Computed values

## tetragonal MoWB in No. 127, SL with (m, n) = (1, 1)
WC results
remark: doubtful: it includes the strain energy of another functional's geometry
formation energy: -0.33 eV/atom

## La4Pd4CuAg in Pmmm, 1 + 1 superlattice
SOGGA results
remark: doubtful: it includes the strain energy of another functional's geometry
formation energy: -0.52 eV/atom

## tetragonal Rh6CoNi in No. 123, SL with (m, n) = (1, 1)
DFT-PBEsol results
mean atomic volume: 12.9 Å3/atom

## hexagonal TiZnGa in No. 194
DFT (r2SCAN) results
second-order elastic constant C33: 206.2 GPa
second-order elastic constant C44: 94.76 GPa
Hill-averaged Poisson ratio: 0.216
vL (polycrystal): 5.958 km/s
polycrystalline shear wave velocity: 3.585 km/s
elastic Debye temperature θD: 478.0 K

## cubic KFeO3 in No. 221
LAK results
remark: doubtful: it includes the strain energy of another functional's geometry
formation energy: -1.38 eV/atom

## rhombohedral CrO2 in No. 160
MS0 results
remark: doubtful: it includes the strain energy of another functional's geometry
formation energy: -1.66 eV/atom
measured: CrO2 (P42/mnm): formation enthalpy = -598 kJ/mol (298 K)

## orthorhombic ZnGa2Se2S2 in No. 35, SL with (m, n) = (1, 1)
DFT (r2SCAN) results
remark: doubtful
directionally averaged hole effective mass (harmonic mean): 0.626 m0

## orthorhombic VCrW6 in No. 59, SL with (m, n) = (2, 2)
OFR2 results
density of states within about 0.4 eV of the Fermi energy: 0.506 states/eV per atom

## tetragonal SrCaNb2O6 in No. 123, SL with (m, n) = (1, 1)
DFT (r2SCAN) results
formation energy: -3.03 eV/atom

## monoclinic Al2Ga2Se3STe2 in No. 8, SL with (m, n) = (1, 1)
hybrid DFT (HSE06) results
formation energy: -0.78 eV/atom

## tetragonal BaO2 in I4/mmm
MACE-MPA-0 (machine-learned potential) results
mean atomic volume: 17.4 Å3/atom
measured: volume = 16.52 Å³/atom (diffraction)

## trigonal Sr3Pb3N2Bi2 in No. 164, SL with (m, n) = (2, 2)
DFT (LDA) results
mean atomic volume: 26.4 Å3/atom

## orthorhombic VPdAu in No. 47, SL with (m, n) = (1, 1)
SevenNet-l3i5 (machine-learned potential) results
modulus of rigidity (Hill average): 31.41 GPa
VRH Young's modulus: 88.79 GPa
Hill-averaged Poisson ratio: 0.413
vL (polycrystal): 4.103 km/s
polycrystalline shear wave velocity: 1.576 km/s
elastic Debye temperature θD: 213.4 K

## monoclinic MgSnPAs in No. 9
hybrid DFT (HSE06) results
average distance d_avg from P to the 4 nearest atoms: 2.533 Å

## orthorhombic SrFeO2 in No. 63
WC results
remark: doubtful: it includes the strain energy of another functional's geometry
formation energy: -2.07 eV/atom

## hexagonal ScAlTe2 in No. 187, SL with (m, n) = (2, 2)
DFT-PBEsol results
mean atomic volume: 25.1 Å3/atom